First-principles data

r2SCAN meta-GGA run on FeO2Br (C2/m) finished: ρ = 5.303 g/cm³, avg. NN distance rNN = 2.062 Å, a = 5.595 Å, b = 3.196 Å, unit-cell parameter c = 5.949 Å, conventional unit-cell parameter β = 98.97 °
SOGGA run on tetragonal CdBeSe₂ (I4̄2d) finished: lowest ω_opt(Γ) (< 0 if imaginary) = 56.40 cm-1
DFT (PBEsol) run on LaAu4Al3 (P4/mmm) finished: mean atomic volume = 19.6 Å^3/atom
DFT (PBEsol) run on orthorhombic AlWO₄ (Immm) finished: mean atomic volume = 10.2 Å^3/atom; vs lab value: AlWO4 (C2/m): volume 9.78 Å³/atom (diffraction)
PET-OMAD-S (machine-learned potential) run on Cd2BiCl (R3m) (remark: without LO-TO splitting) finished: ω_max(Γ) = 160 cm-1
r2SCAN meta-GGA run on Zr2SiC (P63/mmc), +1% biaxial strain in the (0001) plane, other dimensions held finished: computed electronic band gap = 0.00 eV
r2SCAN meta-GGA run on rock-salt ZnS finished: mean atomic volume = 16.2 Å^3/atom; vs lab value: ZnS (4-layer polytype, P63mc): volume 19.81 Å³/atom (diffraction)
SG4 run on In4HgTe3 (P2/c) finished: electronic DOS in a window of about ±0.4 eV centered on the Fermi energy = 0.372 states/eV per atom
WC run on MnAlGe (I4mm) finished: mean atomic volume = 12.9 Å^3/atom; vs lab value: MnAlGe (P4/nmm): volume 15.15 Å³/atom (diffraction)
rev-vdW-DF2 run on ZrSe2 (R-3m) (remark: doubtful: the gap is so narrow that the bands may be crossed or inverted) finished: computed lowest direct band-gap energy E_dir = 1.016 eV; vs lab value: ZrSe2 (P-3m1): smallest direct gap 1.61 eV
r2SCAN meta-GGA run on cubic Pt₇V (Fm3̄m) finished: formation energy = -0.25 eV per atom
DFT (PBEsol) run on hexagonal Ag₂YSb (P6₃/mmc) finished: mean atomic volume = 21.6 Å^3/atom
HSE06 hybrid DFT run on tetragonal TlGaFe₆ (P4/mmm) (remark: doubtful: it relaxed to a cell whose proportions differ from the given one's by over 8%) finished: mean atomic volume = 14.1 Å^3/atom
r2SCAN+D3(BJ) run on trigonal WNb₂S₂Se₄ (P3m1) finished: electronic DOS in a window of about ±0.2 eV centered on the Fermi energy = 0.579 states/eV per atom
r2SCAN meta-GGA run on tetragonal Ga₂ZnW (I4̄m2) finished: Voigt-Reuss-Hill Poisson ratio ν_VRH = 0.237, longitudinal sound speed in the polycrystalline material = 5.268 km s⁻¹, transverse sound velocity vt of the polycrystalline aggregate = 3.093 km s⁻¹, Debye temperature ΘD from the average sound velocity = 416.9 K
DFT (PBEsol) run on tetragonal SnNiAg₂ (P4/nmm) (remark: without LO-TO splitting) finished: ω_max(Γ) = 203 cm-1
DFT-LDA run on orthorhombic RhIrMnV (Pmmm), +3% biaxial strain in the (001) plane (remark: doubtful) finished: magnetocrystalline anisotropy energy (MAE, easy axis positive) = -0.149 meV atom⁻¹, magnetocrystalline anisotropy constant K (K > 0 for an easy axis) = -1.849 MJ/m³
AM05 run on Ti4PdPtNi2Si4 (Pm) finished: average electron effective mass = 1.31 m_e
DFT-LDA run on monoclinic Y₃Li₂NaS₆ (C2/m) finished: harmonic average of the effective mass of holes over crystal directions = 0.881 m_e
OFR2 run on hexagonal Sn₃TaSe₆Te₂ (P6̄m2) finished: computed electronic band gap = 0.00 eV
SOGGA11-X run on triclinic PdS₂I₆ (P1̄) finished: computed electronic band gap = 3.16 eV
rSCAN run on rhombohedral Pb₃Si₄C₂Ge₅ (R3m) finished: electronic DOS in a window of about ±0.4 eV centered on the Fermi energy = 0.178 states/eV per atom
MACE-MPA-0 (machine-learned potential) run on monoclinic BiAuBaS₃ (P2₁/m) (remark: without LO-TO splitting) finished: ω_max(Γ) = 270 cm-1
DFT-LDA run on Ni2In-type BaF₂, at 8 GPa finished: harmonic average of the effective mass of holes over crystal directions = 1.878 m_e